rhombohedral Ca2AsI (space group R-3m, No. 166)
functional: r2SCAN+rVV10
V/N: 30.4 Å³/atom
lab value: volume = 31.10 Å³/atom (diffraction)

tetragonal TlIrHf4 (space group P4/mmm, No. 123)
functional: DFT-r2SCAN
V/N: 20.6 Å³/atom

hexagonal Al9Mn2Ba (space group P6/mmm, No. 191)
functional: DFT-r2SCAN
V/N: 18.7 Å³/atom

monoclinic ZrTeSe (space group C2/m, No. 12)
functional: r2SCAN+rVV10
V/N: 34.6 Å³/atom

monoclinic Cu2P2Cl (space group P21/c, No. 14)
functional: r2SCAN+rVV10
V/N: 16.8 Å³/atom

trigonal SnAgSb2Te5 (space group P3m1, No. 156)
functional: r2SCAN+rVV10
V/N: 29.9 Å³/atom

cubic NpN (space group Fm-3m, No. 225)
functional: DFT-r2SCAN
V/N: 15.3 Å³/atom

rhombohedral Al3Cu2Ge (space group R3m, No. 160)
functional: DFT-r2SCAN
V/N: 15.7 Å³/atom

LaPt2 (space group P63/mmc)
functional: DFT-r2SCAN
V/N: 20.1 Å³/atom
lab value: LaPt2 (Fd-3m): volume = 19.43 Å³/atom (diffraction)

tetragonal CdPd2Dy2 (space group P4/mbm, No. 127)
functional: DFT-r2SCAN
V/N: 21.7 Å³/atom

trigonal RhTeI (space group P3m1, No. 156)
functional: r2SCAN+rVV10
V/N: 27.5 Å³/atom

WPt2 (space group Immm)
functional: DFT-r2SCAN
V/N: 15.2 Å³/atom